DFT results

r2SCAN predicts that SiGe (Pmma, no. 51) ((001) biaxial strain, ε = -0.5%) has an energy relative to the unstrained cell of 0.614 meV/atom and a mean in-plane stress, positive in tension of -0.833 GPa.

PBEsol gives 3R-CuAlO₂ a bulk modulus of 182 GPa. When it is measured, the bulk modulus is 200 GPa (high-pressure X-ray diffraction).

PBEsol on HSE06 bands + SOC predicts that zinc-blende InP (ε_[001] = +1.5%, uniaxial) has an electron mobility at 300 K (mean over directions) of 3797 cm²/(V s), an electron mobility at 300 K (along the stress) of 3745 cm²/(V s), an electron mobility at 300 K (across the stress, on average) of 3823 cm²/(V s), a hole mobility at 300 K (mean over directions) of 210.3 cm²/(V s), a hole mobility at 300 K (along the stress) of 181.1 cm²/(V s) and a hole mobility at 300 K (across the stress, on average) of 224.9 cm²/(V s). Measurements on unstrained InP (cubic, F-43m) find a hole mobility of 150 cm²/(V s) (300 K). Measurements on unstrained InP (sphalerite, F-43m) find an electron mobility of 4600 cm²/(V s) (298 K).

LDA predicts that ScYAlN3 (P3m1) has a volume of 10.9 Å³/atom.